Crystal	Space group	Case	Functional	Remark	Result	observed
Rb2NbO3F	I4mm, #107	-	LDA	doubtful	effective mass of electrons 0.40 m₀	-
Rh2RuAl4	R3m, #160	-1% (0001) biaxial strain	r²SCAN	-	cell volume per atom 14 A^3/atom	-
Mg2Sc2Hf	I4/mmm	-	PET-MAD-S 1.6 (machine-learned potential)	without LO-TO splitting	ω_max(Γ) 246 cm-1	-
Ge2Si11C	Imm2, #44	P = 12 GPa	r²SCAN	-	mean density of states in a window of roughly ±0.4 eV centred on EF 0.048 states/eV per atom	-
alpha-Ta2C	P-3m1, #164	-	r²SCAN	-	cell volume per atom 14 A^3/atom	volume 13.77 Å³/atom (293 K, diffraction)
Cu3AgCd2Si2Se4Te4	C2, #5	-	LDA	doubtful: the gap is so narrow that the bands may be crossed or inverted	calculated Eg 0.1 eV	-
In3PAs2	Pm, #6	Pm configuration, 44% heteroatomic pairs	MS0	doubtful: the gap is so narrow that the bands may be inverted	hole effective mass (harmonic mean over directions) 0.059 m₀	-
SnGeO3	Cmcm, #63	-	MACE-MPA-0 (machine-learned potential)	-	minimum optical phonon frequency ω_min at the Γ point (imaginary modes negative) 70.85 cm-1	-
pyrite-type GeN2	-	-2% uniaxial deformation along [111]	GW (G₀W₀@r2SCAN)	-	calculated Eg 4.2 eV	-
C18H14O2Se2	P-1, #2	-	r2SCAN+D4	-	calculated direct band gap 1.115 eV	-
ScPd6Te	P4/mmm, #123	-	optB88-vdW	-	cell volume per atom 17 A^3/atom	-
Ba2MgF6	I4/mmm, #139	+1.5% [001]/[100] shear strain	PET-OMat-S+D3(BJ) (machine-learned potential)	-	energy difference ΔE with respect to the unstrained lattice 0.373 meV/atom; shearing stress 0.526 GPa	-
Mg2HgO3	C2/m	-	r²SCAN	-	cell volume per atom 11 A^3/atom	-
Ni4FeGa5	P4/mmm, #123	-	r²SCAN	-	theoretical density 8.956 g/cm³; mean nearest-neighbor separation 2.477 Å; a-axis length 2.886 Å; cell length c 14.23 Å	-
Nb3AlN2	P6_3/mmc, #194	-	SevenNet-l3i5 (machine-learned potential)	-	cell volume per atom 13 A^3/atom	-
Ca2Al2O5	Immm, #71	-	GGA-PBEsol	-	cell volume per atom 17 A^3/atom	-